Calculated properties

CaZn2WO6 (R3) / PBEsol / K0: 137 GPa
t-zirconium(IV) oxide, external pressure of 15 GPa / r²SCAN / K0: 262 GPa [expt.: ZrO2 (P21/c): bulk modulus = 159 GPa (powder, 298 K, synchrotron X-ray diffraction under hydrostatic pressure)]
Ca4As2BrI (R-3m) / SevenNet-0 (machine-learned potential) / K0: 32 GPa
tetragonal TaCo₂Cu (P4/mmm, #123) / EAM (force field) (remark: doubtful: it relaxed to a cell whose proportions differ from the given one's by over 8%) / K0: 211 GPa
tetragonal LaW₂Al₄ (I4/mmm, #139) / MACE-MPA-0 (machine-learned potential) / K0: 147 GPa
cubic IrPdSi (F-43m, #216) / r²SCAN / K0: 229 GPa
monoclinic Sr₂AgIn₃ (Cm, #8) / PBEsol / K0: 44 GPa
orthorhombic HfRhPtAu (Pmmm, #47) / HSE06 / K0: 223 GPa